Simulation summary

tetragonal AlNb2Ti [P4/mmm] was studied in PET-OMAD-S (machine-learned potential), where its bulk modulus equals 128 GPa.
face-centered cubic Ag was studied in PBEsol, where its bulk modulus equals 120 GPa. In experiments on Ag (Fm-3m), the bulk modulus is 105 GPa (adiabatic).
CdZn2O3 [I-4m2] was studied in PET-OMAD-S (machine-learned potential), where its bulk modulus equals 129 GPa.
cubic PtZrGe [F-43m] (ε_[110] = -1%, uniaxial) was studied in PBEsol, where its bulk modulus equals 161 GPa.
Within r²SCAN, tetragonal AlRu2Si [P4/mmm] (1/1 superlattice) is found to have a bulk modulus of 252 GPa.
Within PET-OMAD-S (machine-learned potential), tetragonal Cu2As [P4/nmm] is found to have a bulk modulus of 116 GPa.
Within PET-OMAD-S (machine-learned potential), MgS [F-43m] is found to have a bulk modulus of 56 GPa. Measurements on MgS (Fm-3m) find a bulk modulus of 78.9 GPa.
cubic GaP was studied in PET-OMAD-S (machine-learned potential), where its bulk modulus equals 79 GPa. In experiments on it, the bulk modulus is 89 GPa (cubic).
Within PBEsol, B2 RuHf is found to have a bulk modulus of 217 GPa.
Within LDA, tetragonal VTi2C3 [I4/mmm] is found to have a bulk modulus of 302 GPa.
Within PBEsol, stishovite (SiO2) is found to have a bulk modulus of 294 GPa. As measured, SiO2 (P42/mnm) has a bulk modulus of 309.9 GPa (rutile-type (stishovite), 300 K, X-ray diffraction in diamond anvil cell).
cubic CoZrP [F-43m] was studied in LDA, where its bulk modulus equals 191 GPa.
cubic Y4SeS3 [Pm-3m] was studied in LDA, where its bulk modulus equals 106 GPa.
Within LDA, trigonal MgGeN2 [P3m1] is found to have a bulk modulus of 139 GPa.
Within PBEsol, trigonal GaYN2 [P3m1] (ε_biax = -1.5% in the (11-20) plane) is found to have a bulk modulus of 136 GPa.
tetragonal TiPbO3 [P4mm] was studied in PBEsol (remark: doubtful), where its bulk modulus equals 81 GPa. Experiment gives it a bulk modulus of 85.7 GPa (tetragonal perovskite, X-ray diffraction).
δ′-NbN [P63/mmc] was studied in PET-OMAD-S (machine-learned potential), where its bulk modulus equals 294 GPa. In experiments on NbN (hexagonal epsilon-NbN, P63/mmc), the bulk modulus is 373.3 GPa (ceramic, 300 K, ultrasonic interferometry).
tetragonal B3N2P [I-4m2] was studied in GFN1-xTB (tight binding), where its bulk modulus equals 277 GPa.
Within r²SCAN, Au [Fm-3m] is found to have a bulk modulus of 155 GPa. In experiments on Au (Fm-3m), the bulk modulus is 173.2 GPa (298 K, isothermal).
Within PBEsol, tetragonal Mo3Ti [P4/mmm] is found to have a bulk modulus of 237 GPa.
bcc Ba was studied in PBEsol, where its bulk modulus equals 9 GPa. As measured, Ba (Im-3m) has a bulk modulus of 9.3 GPa (quoted experiment).
Within PBEsol, tetragonal RhRu [P4/mmm] is found to have a bulk modulus of 323 GPa.
orthorhombic CdPd2Ca2 [Immm] was studied in PET-OMAD-S (machine-learned potential), where its bulk modulus equals 65 GPa.
Within PBEsol, InTe-II is found to have a bulk modulus of 49 GPa. Measurements on InTe (Fm-3m) find a bulk modulus of 69.7 GPa (6-coordinate).
Be [P63/mmc] (at 6 GPa) was studied in PBE, where its bulk modulus equals 145 GPa. Measurements on Be (hcp, P63/mmc) at ambient pressure find a bulk modulus of 110 GPa (298 K, annealed).
tetragonal PdMoSi2 [P4/mmm] was studied in r²SCAN+SOC, where its bulk modulus equals 188 GPa.
Within r²SCAN, hexagonal Mo2CAl [P-6m2] is found to have a bulk modulus of 223 GPa.
Within PBEsol, tetragonal BAlN2 [P-4m2] is found to have a bulk modulus of 267 GPa.
tetragonal Cu2CoTi [P4mm] was studied in PET-OMat-S (machine-learned potential), where its bulk modulus equals 148 GPa.
Rh4Al3Zn [Im-3m] was studied in PBEsol, where its bulk modulus equals 212 GPa.
Within PET-OMAD-S (machine-learned potential), tetragonal Ti2CN [P4/mmm] is found to have a bulk modulus of 259 GPa.
half-Heusler ZnLiP (at p = 12 GPa) was studied in PBEsol, where its bulk modulus equals 118 GPa.